Lattice constant a: calculated and measured

Rb2PbCl6 (Fm-3m)
- calculated, r²SCAN: 10.27 Å
- calculated, PBEsol: 10.19 Å
- measured: 10.215 Å (K2PtCl6 type)
- measured: 10.22 Å (K2PtCl6 type (J1_1))
- measured: 10.195 Å (experimental value quoted from earlier work)
- measured: 10.2 Å (K2PtCl6 type)

cadmium thiogallate (CdGa2S4)
- calculated, r²SCAN: 5.599 Å
- calculated, PBE: 5.64 Å
- calculated, PBEsol: 5.517 Å
- calculated, HSE06: 5.608 Å
- calculated, LDA: 5.433 Å
- measured: 5.577 Å (thiogallate)
- measured: 5.57 Å
- measured: 5.576 Å (diffraction)
- measured: 5.553 Å

PaC2 (I4/mmm)
- calculated, r²SCAN: 3.623 Å
- measured: 3.61 Å (tetragonal)

huntite-type DyAl3B4O12
- calculated, PBEsol: 9.312 Å
- measured: 9.294 Å (single crystal, 100 K, single-crystal X-ray diffraction)
- measured: 9.3 Å (huntite)

Fe (Im-3m)
- calculated, LDA: 2.75 Å
- measured: 2.87 Å (298 K)

hexagonal LiMnBO3
- calculated, PBE+U: 8.25 Å
- measured: 8.172 Å (diffraction)

Na2SrGeS4 (R3c)
- calculated, PBE: 23.9 Å
- calculated, optB88-vdW: 23.57 Å
- calculated, PBE0: 23.74 Å
- calculated, PBEsol: 23.48 Å
- calculated, AM05: 23.72 Å
- measured: 23.543 Å (296 K, diffraction)

SrB2S4 (R-3)
- calculated, r²SCAN: 8.685 Å
- calculated, HSE06: 8.665 Å
- calculated, PBEsol: 8.598 Å
- measured: 8.605 Å (diffraction)